Simulation summary

Calculations on AuPt₅ [P2/m] with HSE yield a density of states within about 0.4 eV of the Fermi level of 0.808 states/eV per atom.
Calculations on NbRu₃Si₄ [R3] with SevenNet-l3i5 (machine-learned potential) (remark: without LO-TO splitting) yield a highest zone-center phonon of 383 cm-1.
Calculations on AlMg₃Y₃Zn₂ [P6̄2m] with SCAN yield a volume of 22.9 Å³/atom.
With GGA-PBEsol, we obtain for Cs2VI3F [Immm] a lowest optical phonon at the zone centre (negative if imaginary) of 25.58 cm⁻¹.
With PET-OMat-S (machine-learned potential), we obtain for Rh₉Ta₂Zr [P3̄m1] (uniaxial [112̄0] strain of -1%) a lowest optical phonon at the zone centre (negative if imaginary) of 94.76 cm⁻¹.
With GGA-PBEsol, we obtain for Cu₄GaZr [F4̄3m] a density of states within about 0.4 eV of the Fermi level of 0.588 states/eV per atom, a shear modulus (Hill average) of 22.65 GPa, a Young's modulus (Hill average) of 64.66 GPa, an elastic constant C11 of 152.5 GPa, an elastic constant C12 of 146.7 GPa and an elastic constant C44 of 62.21 GPa.
With GGA-PBEsol, we obtain for ScSbSe [I4/mmm] (on the lattice of ScAsSe) a lowest optical phonon at the zone centre (negative if imaginary) of -51.81 cm⁻¹.
Calculations on Ag₃Cu [P4/mmm] with PET-OMAD-S (machine-learned potential) yield a bulk modulus of 120 GPa.
Calculations on BaInZn2Ge [Imm2] with r²SCAN yield an electron-phonon coupling constant λ of 0.377 and an electrons' mean free path at 300 K of 9.923 nm.
With WC, we obtain for ruthenium monoboride [P6̄m2] (under biaxial strain of +3.6% in the (112̄0) plane) a density of states within about 0.2 eV of the Fermi level of 0.298 states/eV per atom and a mean Fermi velocity of 6.144 10⁵ m/s.
Calculations on Cu₃Ti [Fm3̄m] with GGA-PBEsol yield a volume of 12.4 Å³/atom.
Calculations on wurtzite cadmium sulphide (uniaxial [11̄00] strain of -1%) with PBEsol0 yield a calculated smallest direct gap of 2.444 eV. Experiment gives unstrained CdS (P63mc) a band gap of 2.42 eV.
Calculations on ditantalum silicide [I4/mcm] (under biaxial strain of -3% in the (001) plane) with HSE yield a calculated band gap of 0.00 eV. Experiment gives unstrained Ta2Si (I4/mcm) a band gap of 0 eV (metallic, no gap).
With GGA-PBEsol, we obtain for Gd2Si2O7 [C2/m] a largest spin moment on one atom of 6.860 μB.
With DFT-LDA, we obtain for AuSnSb2 [Cmmm] (at 2 GPa) a mean Fermi velocity of 9.672 10⁵ m/s.
With HSE, we obtain for Ta2VCrCo2 [C2/m] a volume of 13.1 Å³/atom.
Calculations on Ga₂ZnZr [P4/mmm] with r²SCAN yield a lowest optical phonon at the zone centre (negative if imaginary) of 119.3 cm⁻¹.
Calculations on zinc-blende MgSe [F-43m] (+1.5% biaxial strain in the (001) plane) with r²SCAN yield a static dielectric constant of 6.7.
With GLLB-SC, we obtain for Br₆GePbRb₂ [R3̄] (at a pressure of 3 GPa) a calculated band gap of 2.16 eV.
With HSE, we obtain for AsN₄PSr [Cc] (at the lattice parameters of CaAsPN₄) a calculated smallest direct gap of 5.011 eV.
With MACE-MPA-0 (machine-learned potential), we obtain for NbOsSb [F-43m] a shear modulus (Hill average) of 70.12 GPa, a Young's modulus (Hill average) of 190.0 GPa, an elastic constant C11 of 303.0 GPa, an elastic constant C12 of 175.6 GPa, an elastic constant C44 of 74.77 GPa and a Poisson's ratio (Hill average) of 0.355.
With r²SCAN, we obtain for Y4Au3Li [P4/mmm] (+1.2% biaxial strain in the (001) plane) (remark: without LO-TO splitting) a highest zone-center phonon of 323 cm-1.
Calculations on GaInSe₃ [Cmc2₁] with PBEsol+D3(BJ) (remark: doubtful: it includes the strain energy of another functional's geometry) yield a formation energy of -0.54 eV/atom.
Calculations on dhcp Pd [P63/mmc] (-1.6% uniaxial strain along [11-20]) with MACE-MPA-0 (machine-learned potential) yield an energy relative to the unstrained cell of 1.726 meV/atom and a uniaxial stress, positive in tension of -2.314 GPa.